DFT results

1. alpha-Ti: EAM (force field) cell volume per atom 18 A^3/atom [measured: volume = 17.64 Å³/atom (diffraction)]